We ran optPBE-vdW on NbMnFeSn (F-43m) and found that its enthalpy of formation is -0.07 eV/atom.

We ran optB88-vdW on ordered Ba0.75Ca0.25Te (#65) and found that its enthalpy of formation is -1.95 eV/atom.

We ran HSE06 on Hf2MoCu (Fm-3m) (remark: doubtful: it includes the strain energy of another functional's geometry) and found that its enthalpy of formation is -0.06 eV/atom.

We ran PBEsol on Ba5S2Se4Sr (#12) and found that its enthalpy of formation is -2.10 eV/atom.

We ran vdW-DF on ZrTiNi6 (Cmmm) and found that its enthalpy of formation is -0.40 eV/atom.

We ran r2SCAN+rVV10 on ordered PbS0.5SeTe0.5 (#156) and found that its enthalpy of formation is -0.16 eV/atom.

We ran r2SCAN on ZnZr3 (#223) and found that its enthalpy of formation is -0.13 eV/atom.

When GaRuSr (#129) is calculated with MACE-MPA-0 (machine-learned potential), the enthalpy of formation is -0.30 eV/atom.

We ran rMS-RPBEl on ordered Ba0.5Sr0.5Al0.5Ga1.5O4 (#143) and found that its enthalpy of formation is -2.32 eV/atom.

We ran r2SCAN+SOC on AgAsBaSe3 (#11) (remark: doubtful: it includes the strain energy of another functional's geometry) and found that its enthalpy of formation is -0.84 eV/atom.

We ran AM05 on Cd2Hg3STe4 (R3m) and found that its enthalpy of formation is -0.27 eV/atom.

When MgO6Sb2 (#162) is calculated with MS-PBEl, the enthalpy of formation is -1.68 eV/atom. Experiment gives MgO6Sb2 (bystromite (tetragonal), P42/mnm) a formation enthalpy of -1743 kJ/mol, or -2.007 eV/atom (powder, 298.15 K, high-temperature oxide melt solution calorimetry).

We ran PET-OMat-S (machine-learned potential) on ordered In0.4Ga0.6N (#44) and found that its enthalpy of formation is -0.25 eV/atom.

When CdNaP (#194) is calculated with GAM, the enthalpy of formation is -0.05 eV/atom.

We ran r2SCAN on AuCrO2 (#194) (remark: not the ground state) and found that its enthalpy of formation is -1.59 eV/atom.

We ran PBEsol on LaPt2Mg2 (P4/mmm) and found that its enthalpy of formation is -0.80 eV/atom.

We ran PET-OMat-S (machine-learned potential) on AgAsGa2Se2 (#119) and found that its enthalpy of formation is -0.39 eV/atom.

We ran r2SCAN+rVV10 on As5B2In3 (#119) and found that its enthalpy of formation is 0.04 eV/atom.

We ran MACE-MPA-0 (machine-learned potential) on As2Ba3O8 (#166) and found that its enthalpy of formation is -2.42 eV/atom. Experimentally, it has a formation enthalpy of -3421.7 kJ/mol (298.15 K).

When CsNaCrCl6 (P312) is calculated with PBEsol, the enthalpy of formation is -1.39 eV/atom.

When ordered GeS0.5Se1.5 (#5) is calculated with LDA, the enthalpy of formation is -0.26 eV/atom.

We ran r2SCAN+SOC on IrRh3Sn2Ti2 (#21) and found that its enthalpy of formation is -0.75 eV/atom.

We ran LDA on Ga5AlPBi5 (P3m1) (remark: doubtful: it includes the strain energy of another functional's geometry) and found that its enthalpy of formation is 0.05 eV/atom.

We ran r2SCAN+rVV10 on Al3Au2Sr (#191) and found that its enthalpy of formation is -0.57 eV/atom.

We ran r2SCAN on In2SSi (#166) and found that its enthalpy of formation is -0.10 eV/atom.

When CFe2 (#140) is calculated with SOGGA, the enthalpy of formation is 0.20 eV/atom. In experiments on CFe2 (phase not stated), the formation enthalpy is 4.93 kcal/mol (298 K).

When BaHfO6PtSr (#8) is calculated with MS0, the enthalpy of formation is -2.65 eV/atom.

We ran PBEsol on ordered CsAuTe2.5Se0.5 (#5) and found that its enthalpy of formation is -0.40 eV/atom.

When Mo3Rh2Co (P-6m2) is calculated with PBEsol, the enthalpy of formation is -0.01 eV/atom.

When NaRhO2 (R3m) is calculated with r2SCAN, the enthalpy of formation is -1.34 eV/atom.

When AlMgRh2 (#123) is calculated with BEEF-vdW, the enthalpy of formation is -0.84 eV/atom.

When Ge3Pb2 (#74) is calculated with PBEsol, the enthalpy of formation is 0.25 eV/atom.